Calculated properties

| formula | symmetry | case | functional | remark | result | observed |
|---|---|---|---|---|---|---|
| rhombohedral perovskite LaAlO3 | - | - | DFT-PBEsol | - | ρ 6.583 g cm⁻³; mean NN distance 2.016 angstrom; unit-cell parameter a 5.353 angstrom; lattice constant c 13.05 angstrom; average La-site bond length (6 nearest neighbors) 2.578 angstrom | density 6.51 g/cm³ (rhombohedral perovskite), a = 3.791 Å (rhombohedral perovskite, pseudocubic cell) |
| TlScTi2S6 | Pmm2 | - | DFT-PBEsol | - | ρ 4.225 g cm⁻³; mean NN distance 2.402 angstrom; unit-cell parameter a 3.814 angstrom; lattice constant b 9.191 angstrom; lattice constant c 6.026 angstrom; average Sc-site bond length (4 nearest neighbors) 2.680 angstrom | - |
| RhPtCu2 | P4/mmm | - | DFT-PBEsol | - | net spin moment 0.2 μ_B/atom | - |
| In2SSeTe | R3m | - | PBE+D3(BJ) | - | formation energy from the elements -0.4 eV atom⁻¹ | - |
| Ta4Al3C6 | P63/mmc | - | DFT (r2SCAN) | - | density of electronic states g(E) within roughly 0.4 eV on either side of the Fermi level 0.176 states/eV per atom | - |
| PdSe2 | Pa-3 | at 3 GPa | DFT-PBEsol | doubtful | mean NN distance 2.487 angstrom | - |
| HfSnSi2O8 | I-4m2 | - | DFT-PBEsol | - | electron effective mass m* 0.41 m0 | - |
| SrCaNb2O6 | P4/mmm | - | MACE-MPA-0 (machine-learned potential) | - | elastic stiffness constant C44 41.51 GPa; ν_VRH 0.333; longitudinal wave velocity of the polycrystalline aggregate 7.318 km s⁻¹; polycrystalline shear wave velocity 3.662 km s⁻¹; elastic-constant Debye temperature TD 515.4 K | - |
| Ge2Sn3SiN8 | Pm | +1.5% biaxial strain in the (100) plane, other dimensions held | DFT (r2SCAN) | doubtful | harmonic mean of the directional hole effective masses 2.166 m0 | - |
| YScTa2O8 | P2 | - | TPSS | doubtful: it includes the strain energy of another functional's geometry | formation energy from the elements -3.2 eV atom⁻¹ | - |
| Mg2CdGe3O6 | Cm | - | DFT-PBE | - | calculated minimum direct band gap 1.391 eV | - |
| Ga4TeSeS2 | Fmm2 | - | DFT (r2SCAN) | - | formation energy from the elements -0.4 eV atom⁻¹ | - |
| orthorhombic tridymite (SiO2) | C2221 | - | DFT-PBE | - | unit-cell parameter a 5.028 angstrom; lattice constant b 8.907 angstrom; lattice constant c 8.402 angstrom; ρ 2.121 g cm⁻³; mean NN distance 1.631 angstrom; shortest O–neighbor distance in the first coordination shell 1.625 angstrom | a = 5.034, b = 8.755, c = 8.212 Å (diffraction, on the paper's own axes), density 2.26 g/cm³ (α-tridymite) |
| SnReTe4 | P-6m2 | - | PET-MAD-S 1.6 (machine-learned potential) | doubtful: it includes the strain energy of another functional's geometry | formation energy from the elements 0.2 eV atom⁻¹ | - |
| SnGeSb4Te8 | - | nanosheet | DFT-PBEsol | doubtful | ionisation energy 4.9 eV | - |
| La2ScAlO6 | I4/m | +1% biaxial strain in the (001) plane | DFT-PBE | - | volume per atom 12 Å³ per atom | - |
| VMoSe2Te2 | P3m1 | - | PBE+D3(BJ) | - | formation energy from the elements -0.5 eV atom⁻¹ | - |
| NiAsSe | Immm | on the lattice of NiAsTe | DFT-PBEsol | - | mean NN distance 2.383 angstrom; average Se-site bond length (2 nearest neighbors) 2.312 angstrom | - |
| HfSe2 | P42/nmc | at 0.5 GPa | DFT-PBE | doubtful: the gap is so narrow that the bands may be crossed or inverted | calculated band-gap energy 0.1 eV | HfSe2 (P-3m1): band gap 1.13 eV (n-type) |
| pretulite (ScPO4) | - | -1.5% uniaxial strain along [110] | DFT-PBE | - | calculated band-gap energy 4.7 eV | unstrained ScPO4 (I41/amd): optical gap 7.5 eV (powder, exciton peak in VUV luminescence excitation spectrum) |
| cubic PbZrO3 | Pm-3m | - | PW91 | doubtful: it includes the strain energy of another functional's geometry | formation energy from the elements -2.5 eV atom⁻¹ | - |
| Sb3Ga2P5 | R3m | - | DFT-PBEsol | - | density of electronic states g(E) within roughly 0.2 eV on either side of the Fermi level 0.281 states/eV per atom | - |
| CoCl2 | - | nanosheet, +2% uniaxial strain along a shortest lattice vector | DFT-PBE | doubtful | calculated band-gap energy 0.4 eV | - |
| BaLa3Sb3S | P-6m2 | - | DFT-PBE | - | formation energy from the elements -1.2 eV atom⁻¹ | - |